How well do first-principles methods describe MoF6 (Pnma)?

Volume: experiment: 14.84 Å³/atom (diffraction); 14.21 Å³/atom (diffraction) | calculated: PET-OMat-S+D3(BJ) (machine-learned potential) 14.89 Å³/atom; rev-vdW-DF2 14.63 Å³/atom; r2SCAN+rVV10 13.38 Å³/atom; r2SCAN+U+rVV10 13.4 Å³/atom
Density: experiment: 3.27 g/cm³ (orthorhombic, 237 K); 3.393 g/cm³ (orthorhombic, 173.83 K); 3.519 g/cm³ (orthorhombic, 77.16 K) | calculated: r2SCAN+U+rVV10 3.72 g/cm³; r2SCAN+rVV10 3.72 g/cm³